With rev-vdW-DF2, we obtain for TlSiS3 [P-31m] (remark: without LO-TO splitting) a highest optical phonon frequency at Γ of 511 cm⁻¹.
With PET-OMat-S (machine-learned potential), we obtain for KAuS2 [Pmmm] (remark: without LO-TO splitting) a highest optical phonon frequency at Γ of 318 cm⁻¹.
Calculations on LiScNiSi [F-43m] with GGA-PBEsol (remark: without LO-TO splitting) yield a highest optical phonon frequency at Γ of 461 cm⁻¹.
Calculations on Mn2AlGe [I4mm] with HSE (remark: without LO-TO splitting) yield a highest optical phonon frequency at Γ of 478 cm⁻¹.
Calculations on ScZr4Ga [Cmmm] with GGA-PBEsol (remark: without LO-TO splitting) yield a highest optical phonon frequency at Γ of 224 cm⁻¹.
With GGA-PBEsol, we obtain for PbCd2S3 [Imm2] (+4.5% uniaxial strain along [001]) (remark: without LO-TO splitting) a highest optical phonon frequency at Γ of 284 cm⁻¹.
Calculations on YRh2NiB [P4/mmm] (uniaxially strained by +2% along [100]) with r²SCAN (remark: without LO-TO splitting) yield a highest optical phonon frequency at Γ of 537 cm⁻¹.
With GGA-PBEsol, we obtain for NiAgPb4 [P4/mmm] (remark: without LO-TO splitting) a highest optical phonon frequency at Γ of 123 cm⁻¹.
With HSE, we obtain for L21 MnFe2Si (+1.2% shear, axes [110] and [001]) (remark: doubtful: the cells may be in different spin or electronic states, so their differences needn't come from the stated change; without LO-TO splitting) a highest optical phonon frequency at Γ of 450 cm⁻¹.
Calculations on AlGaP2O8 [C2] with PET-OMat-S (machine-learned potential) (remark: without LO-TO splitting) yield a highest optical phonon frequency at Γ of 1174 cm⁻¹.
With HSE, we obtain for KRuF6 [R-3] (remark: without LO-TO splitting) a highest optical phonon frequency at Γ of 679 cm⁻¹.
Calculations on TaB [Cmcm] (+1.6% equibiaxial strain in (001), other strain components zero) with MACE-MPA-0 (machine-learned potential) (remark: without LO-TO splitting) yield a highest optical phonon frequency at Γ of 534 cm⁻¹.
With r²SCAN, we obtain for orthorhombic tridymite (SiO2) [C222_1] (uniaxially strained by -2% along [001]) (remark: without LO-TO splitting) a highest optical phonon frequency at Γ of 1264 cm⁻¹. Experimentally, unstrained SiO2 (P42/mnm) has a highest zone-centre phonon of 966.2 cm⁻¹ (Raman).
With r²SCAN, we obtain for Ag5Sn [P-62m] (remark: without LO-TO splitting) a highest optical phonon frequency at Γ of 154 cm⁻¹.
Calculations on W2SiGe [P2/m] with HSE (remark: without LO-TO splitting) yield a highest optical phonon frequency at Γ of 379 cm⁻¹.
Calculations on α-ThSi2-type LaGe2 [I41/amd] with HSE (remark: without LO-TO splitting) yield a highest optical phonon frequency at Γ of 218 cm⁻¹.
With r²SCAN+D3(BJ), we obtain for Mg2Al2Se5 [P-3m1] (remark: without LO-TO splitting) a highest optical phonon frequency at Γ of 486 cm⁻¹.
With HISS+SOC, we obtain for Mg2HgZnSe4 [I-42m] (remark: without LO-TO splitting) a highest optical phonon frequency at Γ of 293 cm⁻¹.
Calculations on BaZnGa3 [I4mm] with PET-OMat-S (machine-learned potential) (remark: without LO-TO splitting) yield a highest optical phonon frequency at Γ of 159 cm⁻¹.
Calculations on VPt5 [Cmmm] with r²SCAN (remark: without LO-TO splitting) yield a highest optical phonon frequency at Γ of 220 cm⁻¹.
With HSE, we obtain for FePd [I4_1/amd] ((001) in-plane biaxial strain of +1%) (remark: without LO-TO splitting) a highest optical phonon frequency at Γ of 245 cm⁻¹.
With PET-OMAD-S+D3(BJ) (machine-learned potential), we obtain for Li2SnI6 [R-3] (remark: without LO-TO splitting) a highest optical phonon frequency at Γ of 258 cm⁻¹.
With PET-OMat-S (machine-learned potential), we obtain for GaInNAs [Pmn2_1] ((001) in-plane biaxial strain of -2%) (remark: without LO-TO splitting) a highest optical phonon frequency at Γ of 542 cm⁻¹.
Calculations on LaZr3 [P-6m2] with PET-OMat-S (machine-learned potential) (remark: without LO-TO splitting) yield a highest optical phonon frequency at Γ of 159 cm⁻¹.